Simulation summary

Q: What does vdW-DF-cx give for AsScTe (space group Pnma)?
A: The formation energy per atom is -1.06 eV/atom.

Q: What does r²SCAN give for BCu2InS4 (space group I-42m)?
A: The formation energy per atom is -0.52 eV/atom.

Q: What does r²SCAN give for LiAlO2 (space group Pna21)?
A: The formation energy per atom is -2.96 eV/atom.
Experimentally, LiAlO2 (P41212) has a formation enthalpy of -1190 kJ/mol (298 K, Kubaschewski's thermochemical tables).

Task: estimate the r²SCAN result for AlCaO4Y (space group I4mm).
Answer: formation energy per atom -3.50 eV/atom